Calculated properties

vdW-DF-cx gives Mo2Re (Fmmm) an E_f of 0.07 eV/atom.
PBEsol gives hexagonal CSi (P6_3/mmc, no. 194) (remark: doubtful: it includes the strain energy of another functional's geometry) an E_f of 0.44 eV/atom. When CSi (phase not stated) is measured, the formation enthalpy is -65.3 kJ/mol (298 K, marked uncertain).
MACE-MPA-0 (machine-learned potential) gives orthorhombic N3NbTa2 (Amm2, no. 38) an E_f of -1.09 eV/atom.
PET-MAD-S 1.6 (machine-learned potential) gives orthorhombic ordered TiGa0.5Al0.5 (Pmmm, no. 47) an E_f of -0.51 eV/atom.
WC predicts that cubic CuNi3 (Pm-3m, no. 221) (remark: doubtful: it includes the strain energy of another functional's geometry) has an E_f of 0.04 eV/atom.
PET-OMat-S (machine-learned potential) gives orthorhombic GaLiSSe (Pmn2_1, no. 31) an E_f of -0.86 eV/atom.
MACE-MPA-0 (machine-learned potential) gives orthorhombic Bi3Ge2ScSe4Te4 (Pmm2, no. 25) an E_f of -0.32 eV/atom.
PET-OMat-S (machine-learned potential) predicts that SnGe (F-43m) has an E_f of 0.03 eV/atom.
PBEsol predicts that orthorhombic HfMoP2 (Imm2, no. 44) has an E_f of -1.01 eV/atom.
PBEsol gives LaNO4 (I41/amd) (remark: doubtful: it includes the strain energy of another functional's geometry) an E_f of -1.52 eV/atom.
MACE-MPA-0 (machine-learned potential) predicts that orthorhombic LaZn2 (Imma, no. 74) has an E_f of -0.37 eV/atom. In the lab, it shows a formation enthalpy of -101 kJ/mol, or -0.349 eV per atom (give or take 0.061, at 298 K, by solution calorimetry in tin).
LDA gives monoclinic ordered Ga2AsBr0.5Cl0.5 (Pm, no. 6) an E_f of -0.32 eV/atom.
RPBE predicts that monoclinic ordered Hf0.5Zr0.25Ti0.25O2 (P2, no. 3) (remark: doubtful: it includes the strain energy of another functional's geometry) has an E_f of -3.20 eV/atom.
PBE+D3(BJ) predicts that monoclinic ordered BiSbS0.5TeSe1.5 (Pm, no. 6) has an E_f of -0.27 eV/atom.
MACE-MPA-0 (machine-learned potential) gives orthorhombic ordered Sn0.5Ge0.5N (Ima2, no. 46) an E_f of 0.08 eV/atom.
PBE gives Os4GeSn3 (R3) an E_f of 0.57 eV/atom.